First-principles data

| Compound | Symmetry | Case | experimental value | Theory | Remark | top zone-centre optical mode [1/cm] |
|---|---|---|---|---|---|---|
| ordered Si₀.₃₇₅Ge₀.₆₂₅ | P4̄3m, cubic | +0.5% biaxial strain parallel to (001) | - | PBE | without LO-TO splitting | 390 |
| ordered Ta₀.₅Nb₀.₅Bi | Imm2, orthorhombic | - | - | PBEsol | without LO-TO splitting | 214 |
| titanium orthosilicate | P321, trigonal | - | - | rigid-ion Morse (force field) | without LO-TO splitting | 1064 |
| Ga₅Al₂P₂As₅ | R3m, rhombohedral | - | - | MACE-MPA-0 (machine-learned potential) | without LO-TO splitting | 358 |
| MgCd2SSe2 | Imm2 | -2.4% biaxial strain in the (001) plane | - | PET-OMAD-S (machine-learned potential) | without LO-TO splitting | 334 |
| 1T-NbTe2 | P-3m1 | +1.5% biaxial strain in the (0001) plane | unstrained NbTe2 (monoclinic distorted 1T, C2/m): highest zone-centre phonon = 254.1 cm⁻¹ (Raman spectroscopy) | PBE+D3(BJ) | without LO-TO splitting | 254 |
| Ag₄CuNiSn₂ | Pmm2, orthorhombic | - | - | MACE-MPA-0 (machine-learned potential) | without LO-TO splitting | 160 |
| HfZrNbN3 | P3m1 | - | - | PET-OMAD-S (machine-learned potential) | without LO-TO splitting | 560 |
| InAlPAs | P3m1 | +3% uniaxial strain along [11-20] | - | PBE | without LO-TO splitting | 361 |
| alpha-plumbous oxide | P4/nmm, tetragonal | +0.75% biaxial strain parallel to (001) | - | rev-vdW-DF2 | without LO-TO splitting | 385 |
| CuBr | P4/nmm | on the lattice of CuI | unstrained CuBr (F-43m): highest zone-centre phonon = 135 cm⁻¹ (77 K, inelastic neutron scattering) | PBE+D3(BJ) | without LO-TO splitting | 146 |
| SbGaN₂ | P4̄m2, tetragonal | - | - | SevenNet-l3i5 (machine-learned potential) | without LO-TO splitting | 559 |
| ordered Cd₀.₅Zn₀.₅Te | P3m1, trigonal | -0.75% biaxial strain parallel to (0001) | - | PBEsol+D3 | without LO-TO splitting | 195 |
| TaAl | P4/mmm, tetragonal | - | - | PBE | without LO-TO splitting | 295 |
| ordered W₀.₅Mo₀.₅Te₂ | - | two-dimensional (2D) nanosheet, biaxial strain ε∥ = +1.6% | - | PBEsol | without LO-TO splitting | 284 |
| Sc₂InGaO₆ | R3, rhombohedral | - | - | MACE-MPA-0 (machine-learned potential) | without LO-TO splitting | 612 |